Computed values

[HSE06@PBE] monoclinic AsHgK4P [Cm]: calculated energy band gap = 1.5 eV
[GGA-PBE] CoO2Pd delafossite, (11-20)-oriented surface, 7.2 Å thick film: average nearest-neighbor distance = 1.901 Å, film thickness (nucleus to nucleus) = 5.683 Å, separation of the closest pair of atoms = 1.849 Å
[GGA-PBEsol] Cd3HgTe4 [P-43m]: formation energy from the elements = -0.3 eV per atom
[RPBE] tetragonal Cl5Li2Lu [I4/m] (remark: doubtful: it includes the strain energy of another functional's geometry): formation energy from the elements = -1.9 eV per atom
[PBE+D4] tetragonal cadmium(II) fluoride (CdF2) [I4/mmm], substitutional oxygen impurity at the fluorine site (O_F), -1.2% equibiaxial strain parallel to (001), O doping level 6.25%: M_tot per cell = 1 Bohr magnetons, maximum site-projected spin moment = 0.585 Bohr magnetons
[GGA-PBEsol] trigonal CdSe2Zn [P3m1]: cell parameter a = 4.128 Å, lattice parameter c = 13.69 Å
[SCAN] rhombohedral C2TaTi [R-3m], substitutional nitrogen impurity at the carbon site (N_C), site fraction 1/14 (remark: doubtful: it includes the strain energy of another functional's geometry): energy of substitution = -1.4 eV
[r2SCAN+D3(BJ)-ATM] monoclinic S4VW [C2/m], freestanding sheet, 4 ML: work function = 6.0 eV
[r²SCAN] AgInS2 [Pna21], (010) surface, 4.1 Å film: surface formation energy = 0.4 J/m²
[HSE03] InB3P2Sb2 [R3m], (11-20) surface, 9.3 Å film: calculated energy band gap = 0.8 eV
[GGA-PBE] hexagonal IrRu [P-6m2], (11-20)-oriented surface, 4.1 Å thick film (remark: doubtful: it includes the strain energy of another functional's geometry): surface formation energy = 3.2 J/m²
[GGA-PBEsol] rhombohedral MgO2Zn [R-3m], -3% biaxial epitaxial strain on (0001), i.e. {111} referred to the cubic parent cell: cell parameter a = 2.917 Å, lattice parameter c = 14.90 Å
[GGA-PBE] hexagonal InMg5 [P-62m], neutral magnesium vacancy (V_Mg) (next to 2 In and 10 Mg), 36-atom host supercell: N(E) within ~0.4 eV of E_F = 0.372 states/eV per atom
[GGA-PBEsol] hexagonal HfN2Ti [P-6m2], (11-20)-oriented surface, 6.1 Å thick film: N(E) within ~0.2 eV of E_F = 0.649 states/eV per atom
[GGA-PBEsol] HfZrN2 [P4/mmm], O substituting for N (next to 2 Hf and 4 Zr), under +1% of biaxial strain in the (001) plane, 1 in 16: N(E) within ~0.4 eV of E_F = 0.307 states/eV per atom
[HSE] Bi2Te2Se [R-3m]: calculated minimum vertical band gap = 0.376 eV; vs measured: band gap 0.3 eV (kawazulite, rhombohedral tetradymite-type, single crystal, 295 K, infrared reflectance with Kramers-Kronig analysis)
[PET-OMat-S (machine-learned potential)] NaLiSe2 [P3m1]: formation energy from the elements = -0.8 eV per atom
[GFN1-xTB (tight binding)] trigonal Ge3Sn [P3m1]: Γ-point frequency of the computational cell's topmost phonon branch = 241.7 1/cm
[MACE-MPA-0 (machine-learned potential)] Hf3ZrN4 [Pmmm]: bulk modulus K = 272 GPa
[PET-OMAD-S (machine-learned potential)] monoclinic AlAsGaP [Cm]: mixing energy relative to GaAlAs2 and GaAlP2 in the Cm structure = 0.405 meV per atom
[r²SCAN] corundum-type rhodium sesquioxide, (0001)-oriented surface, 9.3 Å thick film: electron affinity = 4.5 eV
[r2SCAN+D3(BJ)-ATM] monoclinic AlAs2Ga3P2 [Cm], (010)-oriented surface, 5.9 Å thick film: IP = 5.5 eV
[GGA-PBEsol] orthorhombic HgSe2Te2Zn3 [Pmm2], neutral zinc vacancy (V_Zn) (site 3 of 3), 32-site supercell, all Δμ = 0 relative to the elemental phases: energy of formation = 2.4 eV
[GGA-PBE] trigonal GeSSe3Sn [P3m1], substitutional tantalum impurity at the tin site (Ta_Sn), -1.6% biaxial strain in the (0001) plane, 1/4 doping (remark: doubtful: it includes the strain energy of another functional's geometry): energy of substitution = -2.0 eV